{"compound": "KAlTe2", "space_group": "P4_2/m, tetragonal", "system": "(001) biaxial strain, ε = -3%", "method": "r2SCAN", "atomic volume [Å³ per atom]": 46}
{"compound": "TiAu3", "space_group": "Pmmn, orthorhombic", "method": "PET-OMat-S (machine-learned potential)", "atomic volume [Å³ per atom]": 17}
{"compound": "LaY2ScP4", "space_group": "Imma, orthorhombic", "method": "PET-OMAD-S (machine-learned potential)", "atomic volume [Å³ per atom]": 22}
{"compound": "CuFeBr2I2", "space_group": "P1, triclinic", "system": "(001) biaxial strain, ε = +1%", "method": "r2SCAN+rVV10", "atomic volume [Å³ per atom]": 32}
{"compound": "GeI3", "space_group": "R-3, rhombohedral", "system": "at p = 2 GPa", "method": "HSE06+D3", "atomic volume [Å³ per atom]": 38}
{"compound": "Si2C3", "space_group": "Imma, orthorhombic", "system": "(010) biaxial strain, ε = +2.4%", "method": "rVV10", "atomic volume [Å³ per atom]": 12}
{"compound": "C4H10Se", "space_group": "P21", "method": "r2SCAN+D3(BJ)", "atomic volume [Å³ per atom]": 9}
{"compound": "RbKH2S2O6", "space_group": "P1, triclinic", "system": "uniaxial [001] strain of +3%", "method": "PET-OMAD-S (machine-learned potential)", "atomic volume [Å³ per atom]": 15}
{"compound": "CI3F", "space_group": "Pnma", "system": "at 4.5 GPa", "method": "r2SCAN+D3(BJ)", "atomic volume [Å³ per atom]": 26}
{"compound": "BaAlGeH", "space_group": "P3m1, trigonal", "method": "PBEsol", "atomic volume [Å³ per atom]": 21, "lab value": "volume 21.32 Å³/atom (300 K, diffraction)"}
{"compound": "Sn4N2TeSe", "space_group": "P-6m2, hexagonal", "method": "LDA", "atomic volume [Å³ per atom]": 20}
{"compound": "Ba2Cu2PAs", "space_group": "P-6m2, hexagonal", "method": "PBEsol", "atomic volume [Å³ per atom]": 24}
{"compound": "Pb4Sn2Se5Te", "space_group": "P3m1, trigonal", "system": "at p = 2 GPa", "method": "PBEsol", "atomic volume [Å³ per atom]": 27}
{"compound": "sillimanite (Al2SiO5)", "method": "PBEsol", "atomic volume [Å³ per atom]": 10, "lab value": "volume 10.38 Å³/atom (298 K, diffraction)"}
{"compound": "HfTi2VO8", "space_group": "C222, orthorhombic", "system": "(100) biaxial strain, ε = -0.8%", "method": "r2SCAN", "atomic volume [Å³ per atom]": 12}
{"compound": "Sc3Pd2In4", "space_group": "P-6, hexagonal", "method": "r2SCAN", "atomic volume [Å³ per atom]": 20}